First-principles data

## ordered Sc0.375In0.375Al0.125Ga0.125N [Cm]
DFT (PBE) results
volume: 11.6 Å³ per atom

## Al12Sb3PAs8 [Cm]
DFT (PBE) results
volume: 24.8 Å³ per atom

## rocksalt InTe
DFT (PBEsol) results
volume: 29.2 Å³ per atom
lab value: volume 29.22 Å³/atom (diffraction)

## In3GaScAlN6 [Cm]
AM05 results
volume: 13.9 Å³ per atom

## 1T-TaS2
DFT-LDA results
volume: 17.8 Å³ per atom
lab value: TaS2 (Fmm2): volume 35.06 Å³/atom (diffraction)

## monoclinic InGaO3
MACE-MPA-0 (machine-learned potential) results
volume: 12.9 Å³ per atom
lab value: InGaO3 (P63/mmc): volume 11.42 Å³/atom (diffraction)

## LuAl3O6 [R-3]
MACE-MPA-0 (machine-learned potential) results
volume: 9.9 Å³ per atom

## ordered ZnSe0.125S0.375Te0.5 [I-4m2]
Stillinger-Weber (force field) results
volume: 24.6 Å³ per atom